Calculated properties

Compound & Space group & System & Functional & Remark & Result & experiment \\
\hline
Al₃MgN₅Si & P1, triclinic & - & r²SCAN & - & net spin moment 0.00 μ_B/atom & - \\
Mn₃NiO₁₂Y₄ & P1̄, triclinic & - & r2SCAN+rVV10 & - & net spin moment 0.65 μ_B/atom & - \\
MgNa₂Pb & P6₃/mmc, hexagonal & - & r²SCAN & - & net spin moment 0.00 μ_B/atom & - \\
Cu₄Na₅O₉ & P1̄, triclinic & - & r²SCAN & - & ρ 4.40 g/cm^3; energy above the convex hull of competing phases 100 meV atom⁻¹; cohesive energy per atom 3.65 eV atom⁻¹ & - \\
BaFeLaMnO₆ & I4̄, tetragonal & - & r²SCAN & the magnetic order is undecided & net spin moment 0.80 μ_B/atom & - \\
C₂GaTa₃ & P6₃/mmc, hexagonal & - & r²SCAN & - & E_f -0.64 eV atom⁻¹ & - \\
CdF₆HgSr & P6̄, hexagonal & - & r²SCAN & - & mean atomic volume 13.0 Å³ per atom & - \\
GeLiMn & F4̄3m, cubic & - & GGA-PBE & - & ρ 4.26 g/cm^3; energy above the convex hull of competing phases 268 meV atom⁻¹; cohesive energy per atom 3.05 eV atom⁻¹; electronic density of states at the Fermi level N(EF) 0.52 per eV per atom & - \\
BNaO₈S₂ & I4̄, tetragonal & - & DD-RSH-CAM & - & calculated band gap 11.46 eV & - \\
AlLaMn & Imma, orthorhombic & - & r²SCAN & - & mean atomic volume 22.3 Å³ per atom & - \\
rhombohedral BFO & R3c, rhombohedral & - & r2SCAN with spin-orbit coupling in second variation & - & μ_orb of the most magnetic atom (r2SCAN) 0.014 μ_B & - \\
cubic perovskite CsF₃Hg & Pm3̄m, cubic & - & r2SCAN+rVV10 & - & calculated Eg^dir 3.53 eV & - \\
Au₃CuS₂ & P1̄, triclinic & - & r²SCAN & - & ρ 8.85 g/cm^3; energy above the convex hull of competing phases 24 meV atom⁻¹; cohesive energy per atom 3.47 eV atom⁻¹ & - \\
honeycomb sodium iridate & - & - & r2SCAN+rVV10 & - & E_f -1.40 eV atom⁻¹ & - \\
KPZn & P6₃/mmc, hexagonal & - & LAK & - & mean atomic volume 24.6 Å³ per atom & volume = 24.48 Å³/atom (diffraction) \\
KPbF3 & R3c & - & HSE06+D3 & - & net spin moment 0.00 μ_B/atom & - \\
LuThBi & P4/nmm & - & r2SCAN+rVV10 & - & incompressibility 77 GPa & - \\
SrAlSbTe4 & C2/m & - & r²SCAN & - & mean atomic volume 37.6 Å³ per atom & - \\
CrRe3Co2B3 & Amm2 & no spin & r²SCAN & - & ρ 14.01 g/cm^3; cohesive energy per atom 6.16 eV atom⁻¹; electronic density of states at the Fermi level N(EF) 0.652 per eV per atom & - \\
BeCuP & P4/nmm, tetragonal & spin-restricted & r²SCAN & - & mean atomic volume 12.5 Å³ per atom & - \\
Co₂O₅S & I4₁/amd, tetragonal & - & r2SCAN+rVV10 & - & maximum on-site magnetic moment 2.52 μ_B & - \\
F₂KLuO & P4/mmm, tetragonal & - & GGA-PBE & - & mean atomic volume 16.8 Å³ per atom & - \\
BNi₄P & P2₁/m, monoclinic & - & r²SCAN & - & net spin moment 0.00 μ_B/atom & - \\
Be₂MoN₄Zn & I4̄, tetragonal & - & r2SCANh & - & calculated Eg^dir 3.22 eV; ρ 5.01 g/cm^3 & - \\